Calculated properties

compound  symmetry  method  volume [Å³/atom]  experiment
rock-salt RbI  Fm-3m, no. 225  MS2  51.0  volume 49.47 Å³/atom (diffraction)